Simulation summary

| compound | space group | system | experiment | method | remark | computed energy band gap [eV] |
|---|---|---|---|---|---|---|
| C | R-3 | (10-11) surface, 13.4 Å film, hydrogen-capped | bulk C (phase not stated): band gap = 5.5 eV (293 K, insulating carbon) | HSE06@PBE | - | 3.77 |
| PdSeS | Pca21 | (010) surface, 17.1 Å film | bulk PdSeS (alloy, Pbca): band gap = 0.65 eV | HSEsol | - | 0.21 |
| ScInAlN3 | Cc | - | - | DFT (r2SCAN) | - | 2.81 |
| orthorhombic Au2Ag7InSn2 intermetallic | Amm2 | - | - | DFT (PBE) | - | 0.00 |
| Ge10SiCP12 | - | sheet | - | HSE03 | - | 1.83 |
| monoclinic ordered Al0.6In0.4P0.6Sb0.4 | Cm | - | - | hybrid DFT (HSE06) | - | 1.75 |
| Pb3S2Se | P-3m1 | (11-20) surface, 6.3 Å film | - | hybrid DFT (HSE06) | - | 0.00 |
| xenotime YPO4 | I41/amd | - | band gap = 8.1 eV | hybrid DFT (HSE06) | - | 7.96 |
| monoclinic WAsBr | Pm | - | - | rev-vdW-DF2 | - | 0.00 |
| tetragonal mercury gallium telluride (HgGa2Te4) | I-42m | - | - | DFT (r2SCAN) | - | 0.78 |
| rhombohedral PbSnSTe(11-20) surface | R3m | slab thickness = 8.8 Å | - | HSE06@PBE | - | 1.42 |
| hexagonal lithium chloride (LiCl) | P63mc | - | LiCl (phase not stated): band gap = 9.4 eV (minimum gap) | HSE06+D3(BJ) | - | 7.27 |
| orthorhombic CdZnSiO4 | I212121 | - | - | hybrid DFT (HSE06) | - | 3.94 |
| monoclinic MoSeTe | C2/m | - | - | HSE06@PBE | - | 1.12 |
| monoclinic ordered GeSb2Se0.5Te3.5 | Cm | isolated sheet, 1-layer slab | - | HSE06@PBE | - | 0.57 |
| monoclinic magnesium zinc cadmium telluride (Mg3ZnCd2Te6) | Cm | (010)-oriented surface, slab thickness = 13.6 Å | - | DFT (r2SCAN) | - | 2.27 |
| monoclinic ordered W0.5Mo0.5O3 | P21 | - | - | hybrid DFT (HSE06) | - | 2.29 |
| trigonal In3Al3P3Sb2As(10-10) surface | P31m | slab thickness = 12.6 Å | - | B3LYP | - | 1.66 |
| rocksalt InN(110) surface | Fm-3m | slab thickness = 9.9 Å | bulk InN (P63mc): band gap = 0.67 eV | DFT (r2SCAN) | - | 0.00 |
| wurtzite InAs | P63mc | - | InAs (wurtzite, P63mc): band gap = 0.44 eV (nanostructure, 300 K, polarized photocurrent spectroscopy) | DFT (r2SCAN) | doubtful: the gap is so narrow that the bands may be crossed or inverted | 0.14 |
| TiAl4 | - | (100) film, about 11 Å thick ({210} on the underlying cubic axes), with Ag for the outermost Al | - | DFT (PBEsol) | - | 0.00 |
| orthorhombic AlOCl | Pmmn | isolated sheet, 3 monolayers | - | PBE+D3(BJ) | - | 5.82 |
| trigonal ordered Sn0.5Ge0.5TiO4 | P3 | - | - | DFT (r2SCAN) | - | 4.28 |
| InGaNSb | P3m1 | (11-20) surface, 3.9 Å film | - | RPBE+D3 | - | 1.46 |
| rhombohedral GeTiO3 | R-3 | isolated sheet, 1-layer slab | - | hybrid DFT (HSE06) | - | 2.74 |
| CuPt-ordered Ga0.5Al0.5As(11-20) surface | R3m | slab thickness = 4.1 Å | - | GLLB-SC | - | 2.99 |
| orthorhombic cesium iodide (CsI3) | Pnma | (001)-oriented surface, slab thickness = 10.1 Å | bulk CsI3 (Pnma): band gap = 1.79 eV (single crystal) | HSE06@PBE | - | 2.76 |
| trigonal CO2 | P3121 | - | - | PBE0@PBE | - | 9.35 |
| monoclinic LiAgTaNbTe6 | Cm | - | - | r2SCAN+SOC | - | 0.00 |
| HgS | - | (110) film, about 12 Å thick, with Te for the outermost S | - | DFT (PBEsol) | - | 0.00 |
| rocksalt RbBr(110) surface | - | slab thickness = 9.7 Å | bulk RbBr (rocksalt, Fm-3m): band gap = 7.4 eV | PBE0@PBE | - | 5.70 |
| tetragonal ordered Ti0.5Zr0.5O2 | I-4m2 | - | Ti0.5Zr0.5O2 (alloy, Pbcn): band gap = 3.65 eV (diffuse reflectance at room temperature) | DFT (PBEsol) | - | 2.25 |